Computed values

Crystal	Space group	System	Theory	Remark	VBM depth below vacuum [eV]	observed
Ga2AlAs2Sb	I-4m2	(100) surface, 6.3 Å film	PBE+D3(BJ)	-	4.79	-
BaYbPBr (11-20) surface	R3m	4.4 Å film	DFT-PBE	4f levels left out	3.39	-
TiSiC2 (10-10) surface	P6_3mc	5.6 Å film	DFT (LDA)	-	5.42	-
chalcopyrite copper indium diselenide (110) surface	I-42d	4.1 Å film	DFT-r2SCAN	-	5.41	CuInSe2 (I-42d): ionisation energy 5.65 eV (single crystal, (011) face, photoelectron spectroscopy)
ordered MgS0.8Te0.2 (100) surface	I-4m2	8.3 Å film	DFT-PBEsol	-	5.14	-
GeBiSbTe4	R3m	sheet, 1 layer	DFT-HSE06	doubtful	4.67	-
Ge4H	-	two-dimensional crystal, with Cl for the outermost H	LAK	-	6.15	-
Ge2Sb2Te5 (GST)	Cm	(010) facet, 12.0 Å film	WC	-	4.55	-
ferroelectric LiTaO3	R3c	(11-20) surface, 10.3 Å film	DFT-PBEsol	-	6.83	-
In2GaSb3 (11-20) surface	P3m1	4.5 Å film	AM05	-	4.69	-
Ga3AlAs4	P3m1	(11-20) surface, 4.1 Å film	DFT-PBEsol	-	5.49	-
theta-aluminum oxide (100) surface	C2/m	17.4 Å film	revPBE	-	6.70	-
cubic germanium telluride (100) surface	Fm-3m	6.0 Å film	DFT-PBE	doubtful: the cells may differ in a second way, such as a distortion that only some of them made, so their differences needn't come from the stated change	4.23	-
InTe (indium monotelluride)	R3m	two-dimensional crystal, 2 layers	HSE06@PBE	-	5.29	-
AlTaO4 (aluminum tantalate)	I4_1md	(110) facet, 6.9 Å film	vdW-DF-C09	-	7.95	-
Bi2Sb2SeTe5	Pm	sheet, 2 layers	r2SCAN+D3(BJ)	doubtful	5.21	-
monoclinic dicopper tin trisulfide (010) surface	-	17.2 Å film	DFT-PBE	-	4.87	Cu2SnS3 (Cc): ionisation energy 5.18 eV (powder, photoemission yield spectroscopy)
monoclinic AlGaO3	C2/m	(100) surface, 5.9 Å film	DFT-PBEsol	-	7.22	-
ordered InP0.4As0.2Sb0.4 (11-20) surface	R3m	4.4 Å film	HSEsol	-	5.51	-
rhombohedral tungsten disulfide	-	two-dimensional crystal, 3 layers	PBE+D3(BJ)	doubtful	5.00	WS2 (R3m): ionisation energy 5.74 eV (film, 1 layer)
ordered CuCl0.5Br0.5 (010) surface	Pmc2_1	6.6 Å film	DFT (LDA)	-	5.27	-
4H-tin disulfide	-	two-dimensional crystal, 2 layers	PBEsol+D3(BJ)	-	6.62	SnS2 (P-3m1): ionisation energy 6.44 eV (single crystal, 300 K, slight surface contamination, possible band bending, XPS)
half-Heusler YNiBi (110) surface	F-43m	9.0 Å film	DFT-r2SCAN	-	3.53	-
HfSSe	Cm	two-dimensional crystal, 2 layers	DFT (LDA)	-	5.86	-
CdI2-type tin diselenide	-	two-dimensional crystal, 1 layer	HSEsol	-	6.55	-
Mg3Zn2HgO6 (100) surface	C2	14.7 Å film	PBE0+D4	-	7.30	-
CSi3 (11-20) surface	P3m1	3.4 Å film	DFT-PBE	-	4.60	-
PbSe (lead selenide)	-	(110)-oriented film, about 13 Å thick, with Sn for the outermost Pb	HSE06@PBE	-	5.30	-
In3AsSb2 (11-20) surface	P3m1	9.0 Å film	DFT-PBE	-	4.56	-
Sc2Te3 (scandium(III) telluride)	R-3m	two-dimensional crystal, 1 layer	DFT (LDA)	-	5.28	-
BaFe2Se3 (001) surface	Pnma	4.5 Å film	DFT-PBEsol	not the ground state	4.76	-
rock-salt PbTe	Fm-3m	(001) surface, 19.7 Å film	DFT-HSE06	-	5.03	PbTe (Fm-3m): ionisation energy 5 eV (photoemission threshold)